Simulation summary

When Ti3Si2 [P4/mbm] is calculated with r2SCAN, from the optical spectrum, the plasma energy of the free electrons is 3.49 eV. We ran r2SCAN+rVV10 on tetragonal Pd3AgS4 [P4_2/m, no. 84] and found that its density is 6.38 g/cm³, its energy above competing phases is 23 meV/atom, its cohesive energy is 3.94 eV/atom and its states at Fermi level is 0.27 per eV per atom. We ran r²SCAN on a (1 1 0) slab of orthorhombic Al5NiFe [Cmcm, no. 63] (spin-restricted) and found that its surface energy is 1.7 J/m2. We ran Ziman's formula (on r2SCAN's electron-phonon coupling, with PBEsol's spin-orbit correction) on orthorhombic Ni4Hf3Ge4 [Immm, no. 71] and found that its rise of the phonon-limited resistivity with temperature at 300 K is 0.364 % per K. When trigonal K3Nb3O12B2 [P31m, no. 157] is calculated with r²SCAN, the theoretical band gap is 2.9 eV. We ran r²SCAN on tetragonal Ga3Mn2 [I4/mmm, no. 139] and found that its energy of formation is -0.1 eV/atom. When γ-GeTe is calculated with HSE06, the theoretical least direct gap is 0.60 eV. We ran BSE on r2SCAN on La2Si3O9 [P63/m] and found that its linear dichroism of the O K edge is 0.64 Mb and its depth of the O K edge's first peak under the conduction band by the Bethe-Salpeter equation is 1.2 eV. When hexagonal GaTe is calculated with r2SCAN+rVV10, the bulk modulus is 26 GPa. In experiments on GaTe (C2/m), the bulk modulus is 30 GPa (lattice constants under pressure). When a (1 0 1) slab of orthorhombic InNaP2Se6 [Fdd2, no. 43] is calculated with r²SCAN (remark: may be polar), the surface energy is 0.2 J/m2. We ran r2SCAN+rVV10 on BeAl2SiN4 [Pc] and found that its theoretical Kane energy of the transition across the least direct gap is 4.67 eV. We ran r2SCANh on triclinic Ti5La4Te3O24 [P1, no. 1] (remark: without LO-TO splitting) and found that its top optical phonon is 799 cm-1. When orthorhombic Si2Se [Cmcm, no. 63] is calculated with HSE06 with spin-orbit coupling where it matters, at 300 K, the density-of-states mass of the electrons in HSE06 is 0.88 mₑ. We ran an optimally tuned hybrid with spin-orbit coupling on LuAuO2 [R-3m] and found that its theoretical band gap is 3.8 eV. When Sr3CaHf4O12 [Pm] is calculated with PBE0 (remark: without LO-TO splitting), the top optical phonon is 812 cm-1. We ran DD-RSH-CAM on zinc-blende CaS and found that its theoretical excess of the least direct gap over the band gap by DD-RSH-CAM is 0.10 eV.